{"compound": "orthorhombic KScHf2O6", "space_group": "Pmm2", "method": "PBE", "remark": "doubtful: it includes the strain energy of another functional's geometry", "formation energy [eV per atom]": -3.03}
{"compound": "Ru (elemental ruthenium)", "system": "biaxial ε∥ = -3%, (10-10) plane", "method": "EAM (force field)", "lowest optical phonon at the zone centre (negative if imaginary) [cm⁻¹]": 92.28}
{"compound": "cubic FeRhAl2", "space_group": "Fm-3m", "method": "r2SCAN", "bulk modulus [GPa]": 204}
{"compound": "rhombohedral SrHfO3 (strontium hafnium oxide)", "space_group": "R3m", "measured": "SrHfO3 (cubic perovskite, Pm-3m): band gap 6.1 eV", "method": "WC", "computed band gap [eV]": 3.75}
{"compound": "Ni", "space_group": "Fm-3m", "measured": "ordered moment 0.62 μB (for Ni, neutron scattering)", "method": "PBEsol", "density of states within about 0.2 eV of the Fermi level [states/eV per atom]": 1.627, "mean Fermi velocity [10⁵ m/s]": 2.962, "spin polarisation near the Fermi level [%]": -79.63, "largest spin moment on one atom [μB]": 0.701}
{"compound": "In2PN", "space_group": "P3m1", "method": "r2SCAN", "volume [Å³ per atom]": 20.4}
{"compound": "tetragonal In5GaAs6", "space_group": "P-4m2", "system": "at 0.5 GPa", "method": "r2SCAN", "computed band gap [eV]": 0.17}
{"compound": "cubic BaPbFeBiO6", "space_group": "F-43m", "system": "antiferromagnetic order between adjacent (001) planes", "method": "PBEsol", "magnetic moment [μB per atom]": 0.00}
{"compound": "tetragonal ordered Sn0.25Si0.75", "space_group": "P-4m2", "system": "biaxial ε∥ = +1%, (110) plane", "method": "PBE", "energy relative to the unstrained cell [meV/atom]": 1.768, "mean in-plane stress, positive in tension [GPa]": 1.229}
{"compound": "orthorhombic ordered W0.5Mo1.5N", "space_group": "Pmm2", "method": "rSCAN", "density of states within about 0.4 eV of the Fermi level [states/eV per atom]": 0.602}
{"compound": "trigonal RuRh", "space_group": "P-3m1", "method": "PBEsol", "density of states within about 0.2 eV of the Fermi level [states/eV per atom]": 1.018, "mean Fermi velocity [10⁵ m/s]": 4.508}
{"compound": "orthorhombic ZrGe3O8", "space_group": "Cmmm", "method": "HSE03", "computed smallest direct gap [eV]": 3.786}